Simulation summary

At the HSE level, the MgZnO2(11-20) surface (R-3m) (9.1 Å thin film) shows an ionization potential of 5.9 eV.

At the LDA level, LiMgPdSn-type MnFeCoSi (remark: doubtful) shows a density of states within about 0.4 eV of the Fermi level of 1.002 states/eV per atom.

At the PBE+D3(BJ) level, a Co-on-In substitution (CoIn) in InGaS2 (P6_3mc) (1 out of 8) shows a calculated gap between filled and empty levels of 0.094 eV.

According to SCAN, the neutral S vacancy (VS) (next to 1 Ti and 2 Zr) in ZrTiS4 (P2_1/m) (calculated in a cell of 24 atoms) (remark: doubtful: the moment doesn't fit the electron count, so bands are partly filled on this k-mesh) has a calculated widest gap near the Fermi level of 0.964 eV and a calculated gap between filled and empty levels of 0.000 eV.

According to r²SCAN, the neutral Sb vacancy (VSb) (next to 6 Te) in GeSb2S2Te2 (R3m) (pure-element reservoirs, 28-atom supercell) (remark: doubtful: it includes the strain energy of another functional's geometry) has a formation energy of 1.2 eV.

According to LDA, CdHgIr2O6 (Amm2) (remark: doubtful) has a density of states within about 0.4 eV of the Fermi level of 0.566 states/eV per atom.

At the rSCAN level, a Ta-on-W substitution (TaW) (site 1 of 2) in W3MoSi8 (Cmmm) (1 out of 9) (remark: doubtful: it includes the strain energy of another functional's geometry) shows a substitution energy of 0.0 eV.

At the GGA-PBEsol level, molybdenum trioxide-II shows a calculated smallest direct gap of 2.561 eV. As measured, MoO3 (orthorhombic alpha-MoO3, Pnma) has a smallest direct gap of 3.2 eV (nanostructure, diffuse reflectance spectroscopy).

At the r²SCAN level, neutral Hf on the Si site (HfSi) (site 2 of 2) in HfZrSi2O8 (I-4) (pure-element reservoirs, 24-atom supercell) (remark: doubtful: it includes the strain energy of another functional's geometry) shows a formation energy of -1.7 eV.

According to r²SCAN, the Ti2CuAl(110) surface (Pmmm) (4.6 Å thin film) (remark: doubtful: the cells may differ in a second way, such as a distortion that only some of them made, so their differences needn't come from the stated change) has a distance between the film's outermost nuclei of 3.297 Å.

At the GGA-PBE level, the Cd2SSe(11-20) surface (R3m) (6.3 Å thin film) (remark: doubtful: it includes the strain energy of another functional's geometry) shows a surface energy of 0.3 J/m².

According to GGA-PBE, Rb4SeS4 (P-43m) has a formation energy of -0.7 eV per atom.